Calculated properties

PBEsol+D3(BJ) predicts that KCdP in P6_3/mmc, No. 194 has an elastic constant C13 of 14.89 GPa, an elastic constant C33 of 33.27 GPa, an elastic constant C44 of 20.06 GPa, a Poisson's ratio (Hill average) of 0.220, a longitudinal speed of sound in a polycrystal of 4.253 km/s and a transverse speed of sound in a polycrystal of 2.549 km/s.
vdW-DF gives TaV2Si6 in C222 a volume of 14 Å³/atom.
optB88-vdW gives Lu6AlGaN2 in Fm-3m (on the lattice of Sc6AlGaN2) a density of states within about 0.2 eV of the Fermi level of 0.307 states/eV per atom.
DFT (LDA) predicts that SnGeBi2Se5 in R3m, No. 160 has a volume of 26 Å³/atom.
DFT-PBEsol predicts that YGa2AlN4 in I-4, No. 82 has an elastic constant C13 of 144.1 GPa, an elastic constant C33 of 187.5 GPa, an elastic constant C44 of 86.90 GPa, a Poisson's ratio (Hill average) of 0.341, a longitudinal speed of sound in a polycrystal of 6.845 km/s and a transverse speed of sound in a polycrystal of 3.360 km/s.
DFT (r2SCAN) gives LaCuAl6 in P4/mmm a density of states within about 0.2 eV of the Fermi level of 0.267 states/eV per atom.
PET-OMat-S (machine-learned potential) gives InGa2N3 in I-4m2, No. 119 a lowest optical phonon at the zone centre (negative if imaginary) of 123.2 cm⁻¹, a mean lattice thermal conductivity at 300 K of 76.11 W/(m K), a lattice thermal conductivity across the c axis at 300 K of 87.03 W/(m K) and a mean lattice thermal conductivity at 300 K with a single isotope of each element of 85.34 W/(m K).
SCAN+rVV10 gives MgZnSe2 in P-4m2 (at 3 GPa) a volume of 23 Å³/atom.
PBEsol+DMFT gives Nb2CrFe in Fm-3m, No. 225 a largest lasting moment of a d shell in the paramagnet of 0.421 μB, a largest instantaneous moment of a d shell of 1.851 μB and a mass enhancement of the quasiparticles of 1.430.
DFT-PBEsol gives LaTiNi2Zn in I-4m2, No. 119 an energy of formation of -0.3 eV/atom.
DFT-PBEsol predicts that potassium bisulfide in R3m, No. 160 has a volume of 22 Å³/atom.
DFT-PBEsol predicts that Cd4S2SeTe in P-4m2, No. 115 (remark: without LO-TO splitting) has a top optical phonon of 266 cm-1.
DFT (LDA) gives RuPt3 in I4/mmm, No. 139 a volume of 14 Å³/atom.
PET-MAD-S 1.6 (machine-learned potential) predicts that KRbAuBr3Cl in Pm, No. 6 has a transverse speed of sound in a polycrystal of 1.358 km/s and an elastic Debye temperature of 137.9 K.
DFT (LDA) predicts that Ga2Al2BSb5 in R3m, No. 160 has a density of states within about 0.2 eV of the Fermi level of 0.033 states/eV per atom.
DFT (r2SCAN) gives Ga2AlIn2As5 in R3m (on the lattice of Ga2AlIn2Sb5) a mean distance to the nearest neighbour of 2.686 Å and a mean distance from the As site to its 4 nearest neighbours of 2.735 Å.
AM05 predicts that tetragonal zircon bismuth orthovanadate has an energy of formation of -2.0 eV/atom.
DFT-PBEsol predicts that CdZn4S3Te2 in R3m, No. 160 (P = 2 GPa) has a lowest optical phonon at the zone centre (negative if imaginary) of 25.36 cm⁻¹.
DFT (r2SCAN) gives zinc-blende cadmium(II) sulfide a Poisson's ratio (Hill average) of 0.373, a longitudinal speed of sound in a polycrystal of 4.210 km/s, a transverse speed of sound in a polycrystal of 1.893 km/s and an elastic Debye temperature of 216.1 K. In the lab, CdS (P63mc) shows a Poisson's ratio of 0.38. In the lab, CdS (hexagonal, P63mc) shows a Debye temperature of 215 K. In the lab, CdS (hexagonal, point group 6mm, P63mc) shows a transverse speed of sound of 1800 m/s (single crystal, shear mode). In the lab, CdS (wurtzite, P63mc) shows a longitudinal speed of sound of 4.24 km/s.
DFT (r2SCAN) gives La2CrMoO8 in C2, No. 5 (uniaxial ε_[001] = +3%, ε⊥ = 0) a calculated band gap of 0.7 eV.
MACE-MPA-0 (machine-learned potential) predicts that NaSr2InI2Br4 in P1, No. 1 (P = 2 GPa) has a volume of 34 Å³/atom.
hybrid DFT (HSE06) gives CsNdS2 in P6_3/mmc, No. 194 (biaxially strained by +1.5% in the (0001) plane) a net moment of 0.8 μB/atom.
mBEEF gives NH4At in Imm2, No. 44 a volume of 18 Å³/atom.
PBEsol+D3 gives Ba2LaBiO6 in C2/m, No. 12 a volume of 17 Å³/atom.
r2SCAN+SOC gives MoFe2AlN in P4/mmm, No. 123 a density of states within about 0.2 eV of the Fermi level of 0.433 states/eV per atom, a largest spin moment on one atom of 2.276 μB and a largest orbital moment on one atom, in size of 0.048 μB.
Stillinger-Weber (force field) gives Cd2Zn3S2Se3 in R3m, No. 160 (biaxially strained by -2% in the (11-20) plane) an energy relative to the unstrained cell of 7.695 meV/atom and a mean in-plane stress, positive in tension of -2.663 GPa.
r2SCAN+SOC predicts that TaNbTe2 in P-62m has a density of states within about 0.4 eV of the Fermi level of 0.660 states/eV per atom and an energy of mixing from NbTe and TaTe in the P-6m2 structure of -6.638 meV/atom.
r2SCAN+SOC gives indium metal in I4/mmm, No. 139 (+3% (100) biaxial strain, out-of-plane dimension fixed) a density of states within about 0.2 eV of the Fermi level of 0.420 states/eV per atom, a mean Fermi velocity of 15.76 10⁵ m/s, a Drude plasma energy (mean over directions) of 10.07 eV, a resistivity times mean free path, ρλ (mean over directions) of 7.912 10⁻¹⁶ Ω m² and a mean in-plane stress, positive in tension of 2.357 GPa. Experimentally, unstrained In (I4/mmm) has a plasma energy of 10.9 eV (unrestricted Drude plus two-Lorentz fit).
DFT (r2SCAN) predicts that La2Pd2SnAs in P-6m2, No. 187 has an energy of formation of -1.2 eV/atom.
DFT (LDA) gives CoMn2Ni in P4/mmm, No. 123 (remark: not the ground state) a net moment of 0.0 μB/atom.
HSE06+D3 gives vanadium(V) fluoride in P4/n, No. 85 (P = 6 GPa) (remark: doubtful: two programs disagree under rVV10) a lattice constant c of 4.156 Å, a mean distance to the nearest neighbour of 1.712 Å, a shortest distance from F to its first shell of neighbours of 1.694 Å and a change in volume of -23.75 %.
rVV10 gives YSbSe4 in P-1 (at 0.5 GPa) a lowest optical phonon at the zone centre (negative if imaginary) of 40.23 cm⁻¹.